DFT results

Task: estimate the HSE12s result for CaCu2In in Pmma, orthorhombic.
Answer: theoretical band gap 0.00 eV

Q: What does RS-DDH give for ordered Mg0.5Zn0.5S in R-3m, rhombohedral?
A: The theoretical band gap is 3.42 eV.

Task: estimate the vdW-DF3-opt2 result for AuGaSe2 in I-42d, tetragonal (fixed AgGaSe2 cell).
Answer: theoretical band gap 0.00 eV

Q: What does LDA+SOC give for BaCaZnAu2 in I-4m2, tetragonal?
A: The theoretical band gap is 0.00 eV.

Q: What does DFT (LDA) give for Hg3STe2 in Imm2, orthorhombic?
A: The theoretical band gap is 0.00 eV.

Task: estimate the RS-DDH result for Na3Ca3AsSb2 in P-62m, hexagonal.
Answer: theoretical band gap 1.85 eV

Task: estimate the LDA (VWN) result for NaPS2 in C2/c, monoclinic (fixed NaAsS2 cell).
Answer: theoretical band gap 0.97 eV

Task: estimate the r2SCAN-L result for Ti4GeC2P in P-6m2 (on the lattice of Hf4GeC2P).
Answer: theoretical band gap 0.00 eV

Q: What does DFT-HSE06 give for lanthanum disulphide (LaS2) in C2/m, monoclinic?
A: The theoretical band gap is 2.75 eV.

Task: estimate the DFT-HSE06 result for strontium monotelluride (SrTe) in P63/mmc, hexagonal (-2.4% strain applied along the [11-20] axis).
Answer: theoretical band gap 2.50 eV
In the lab, unstrained SrTe (Fm-3m) shows a smallest direct gap of 3.6 eV (optical spectroscopy).

Q: What does MS-B86bl give for MnWF6 in R-3, rhombohedral?
A: The theoretical band gap is 0.18 eV.

Q: What does HSE06+D3(BJ) give for Ga4TeSeS2 in Cm?
A: The theoretical band gap is 1.67 eV.